Calculated properties

| Compound | Symmetry | Case | Method | Remark | Result | measured |
|---|---|---|---|---|---|---|
| trigonal NaAgLiRhH6 | P3m1, #156 | - | r2SCAN+D3(BJ)-ATM | doubtful: the cell and its end members may not have kept one structure | ΔE_mix vs. P-3m1 Na2LiRhH6 and P-3m1 Ag2LiRhH6 9.934 meV atom⁻¹ | - |
| hexagonal Be5Sc | P6/mmm, #191 | - | rMS-RPBEl | - | calculated band-gap energy 0.00 eV | - |
| WNi2Al | P4/mmm | - | PBEsol+DMFT | - | largest long-lived d-shell local moment in the paramagnetic state 0.078 μB; largest instantaneous d-shell moment m_inst 0.995 μB; quasiparticle mass renormalisation 1.183 | - |
| LaRh2B2P | I4/mmm | - | HSE06 | without LO-TO splitting | highest-frequency Γ mode without LO–TO splitting 549 1/cm | - |
| hexagonal vanadium monosulfide (VS) | P-6m2, #187 | with the lattice vectors of NbS | r2SCAN-L | - | density of states within about 0.2 eV of the Fermi energy 1.082 states/eV per atom; mean Fermi velocity ⟨vF⟩ 2.610 10⁵ m/s | - |
| rhombohedral Ga3AlPAs3 | R3m, #160 | P = 4 GPa | r²SCAN | - | lowest zone-centre optic mode frequency (negative when imaginary) 52.54 1/cm | - |
| ZrVS4 | Cm | - | HSE06+D3(BJ) | - | magnetic moment per atom 0.17 μB/atom | - |
| Pt3Se4Te2 | P3m1 | at 0.5 GPa | r2SCAN+rVV10 | - | density of states within about 0.2 eV of the Fermi energy 0.293 states/eV per atom | - |
| HfMnRuRh | F-43m | - | r²SCAN | - | a 6.275 Å; density ρ 11.76 g/cc; ⟨dNN⟩ 2.717 Å | - |
| rhombohedral CdZn4O5 | R3m, #160 | - | r²SCAN | - | lowest zone-centre optic mode frequency (negative when imaginary) 36.61 1/cm | - |
| orthorhombic Y2Cu2Zn | Immm, #71 | - | PBEsol | - | volume per atom 18.9 Å3/atom | - |
| RbCl2 | I4/mmm | - | PBEsol+D3(BJ) | without LO-TO splitting | highest-frequency Γ mode without LO–TO splitting 354 1/cm | - |
| rhombohedral Hf2Ti3Pt | R-3m, #166 | - | r²SCAN | - | E_form -0.48 eV atom⁻¹ | - |
| Pb2Si3C4Ge | I-4m2 | on the lattice of Sn2Si3C4Ge | r²SCAN | - | lowest zone-centre optic mode frequency (negative when imaginary) 69.72 1/cm | - |
| trigonal Co2In3 | P-3m1, #164 | - | PBEsol+DMFT | - | largest long-lived d-shell local moment in the paramagnetic state 0.402 μB; largest instantaneous d-shell moment m_inst 1.431 μB; quasiparticle mass renormalisation 1.676 | - |
| tetragonal LuScTe | P4/nmm, #129 | - | PBEsol | - | resistivity ρ at 300 K 39.2 micro-ohm cm | - |
| orthorhombic tellurium dioxide (TeO2) | Pmc2_1, #26 | - | PET-MAD-S 1.6+D3(BJ) (machine-learned potential) | - | lowest zone-centre optic mode frequency (negative when imaginary) -52.55 1/cm | - |
| scrutinyite (lead(IV) oxide) | - | -0.5% uniaxial deformation along [100] | SCAN | - | volume per atom 13.8 Å3/atom | unstrained PbO2 (Pbcn): volume 13.49 Å³/atom (diffraction) |
| orthorhombic TiHfZr2 | Cmmm, #65 | - | HSE12s | - | calculated band-gap energy 0.00 eV | - |
| orthorhombic lithium hydrogen selenide (LiHSe) | Amm2, #38 | - | RPA@r2SCAN | doubtful: it includes the strain energy of another functional's geometry | E_form -0.63 eV atom⁻¹ | - |
| rhombohedral La2SbAs | R-3m, #166 | - | r²SCAN | - | calculated band-gap energy 0.00 eV | - |
| monoclinic MgCd2O3 | Cc, #9 | - | r²SCAN | doubtful | ε(0) 8.7 | - |
| 3R-molybdenum diselenide | - | - | LDA | without LO-TO splitting | highest-frequency Γ mode without LO–TO splitting 348 1/cm | MoSe2 (2H, P63/mmc): highest zone-centre phonon 353 cm⁻¹ (few layers, film, 2 layers, 300 K, confocal Raman) |
| fluorite-type PtGa2 | - | +2% uniaxial deformation along [001] | PBEsol | - | ρλ perpendicular to the c-axis 8.332 10⁻¹⁶ Ω m²; ρλ along the c-axis 7.527 10⁻¹⁶ Ω m²; strain energy Es 0.851 meV atom⁻¹; applied uniaxial stress (σ > 0 for tension) 0.767 GPa | - |